Simulation summary

| Compound | Space group | Case | Theory | Remark | Result | observed |
|---|---|---|---|---|---|---|
| B1-phase AlN with Ga occupying 8.33% of cation sites | - | zero pressure, one Al44Ga4N48 SQS | r2SCAN | - | unit-cell parameter a 4.055 Å | - |
| B1-phase GaN with Gd occupying 8.33% of cation sites | - | zero pressure, one Ga44Gd4N48 SQS | LDA | not checked against measurements | unit-cell parameter a 4.266 Å | - |
| zinc blende AlN with Be on 8.33% of the cation sites and O on 8.33% of the anion sites | - | stress-free, one quasi-random Al44Be4N44O4 cell | LDA | not checked against measurements | unit-cell parameter a 4.311 Å | - |
| CrB-type CaSi | - | - | RPBE | - | a-axis lattice constant 4.5934 Å; cell length b 10.8702 Å; c-axis lattice parameter 3.930 Å | a = 4.59, b = 10.795, c = 3.91 Å (diffraction, on the paper's own axes) |
| Al/F co-doped SrTiO3 perovskite (1 Al replacing Ti and 1 F replacing O per 4 f.u.) | - | most stable configuration found, fully relaxed, P4 symmetry, pseudocubic a ≤ b ≤ c | PBEsol | not checked against measurements | cell parameter a 3.847 Å; b-axis length 3.847 Å; c-axis lattice constant 3.917 Å; cell volume per formula unit 57.96 Å³; avg. ∠M–X–M (X = anion linking MX₆ octahedra) 174.1 deg | - |
| Mg/Ti co-substituted AlN in the layered hexagonal phase, kept flat, with cation-site fractions of 4.17% and 4.17%, respectively | - | zero pressure, one Al44Mg2Ti2N48 SQS | LDA | not checked against measurements | unit-cell parameter a 3.294 Å; c-axis lattice parameter 4.112 Å | - |
| intermetallic Cd3In | Pm-3m, no. 221 | - | r2SCAN | the lattice has imaginary phonons at 295 K in one or more functionals | a-axis lattice constant 4.4986 Å | - |
| ZnO (wurtzite) | - | (0001) film, equibiaxial strain +2% (tensile positive) | r2SCAN | not checked against measurements | unit-cell parameter a 3.300 Å; c-axis lattice parameter 5.098 Å | - |
| h-BN-like GaN with 16.7% Gd substitution on the cation sublattice, layers constrained to be planar | - | in-plane lattice fixed to that of wurtzite (0001) at +2% biaxial strain, one Ga40Gd8N48 special quasirandom structure | r2SCAN | not checked against measurements | unit-cell parameter a 3.364 Å; c-axis lattice parameter 5.022 Å | - |
| wurtzite-type Al0.67Sc0.33N doped with hafnium on 4.17% of the cation sites and carbon on 4.17% of the anion sites | - | zero pressure, one Al30Sc16Hf2C2N46 SQS | r2SCAN+rVV10 | not checked against measurements | unit-cell parameter a 3.303 Å; c-axis lattice parameter 4.950 Å | - |
| random wurtzite Ga0.75Al0.25N alloy | - | - | r2SCAN | - | a-axis lattice parameter 3.164 Å; lattice constant c 5.140 Å; mean nearest-neighbour Al-N distance 1.896 Å; mean nearest-neighbour Ga-N distance 1.947 Å | - |
| wurtzite AlN with 8.33% Lu on the cation sublattice | - | (0001) film, εxx = εyy = +1%, single SQS cell (Al44Lu4N48) | r2SCAN | not checked against measurements | unit-cell parameter a 3.192 Å; c-axis lattice parameter 4.982 Å | - |
| polar orthorhombic (Pca21) ZrO2 | - | (011) film, equibiaxial strain +1% (tensile positive) | r2SCAN | not checked against measurements | unit-cell parameter a 5.339 Å; b-axis lattice constant 5.073 Å; c-axis lattice parameter 5.106 Å | - |
| calcium- and silicon-codoped wurtzite GaN, with 8.33% and 8.33% of cation sites occupied, respectively | - | (0001) film, εxx = εyy = -2%, single SQS cell (Ga40Ca4Si4N48) | LDA | not checked against measurements | unit-cell parameter a 3.113 Å; c-axis lattice parameter 5.238 Å | - |
| wurtzite GaN with 33.3% Sc on the cation sublattice | - | (0001) film, εxx = εyy = +1%, single SQS cell (Ga32Sc16N48) | r2SCAN+rVV10 | not checked against measurements | unit-cell parameter a 3.332 Å; c-axis lattice parameter 5.133 Å | - |
| wurtzite AlN with 4.17% La on the cation sublattice | - | zero pressure, one Al46La2N48 SQS | HSE06 | not checked against measurements | unit-cell parameter a 3.140 Å; c-axis lattice parameter 5.024 Å | - |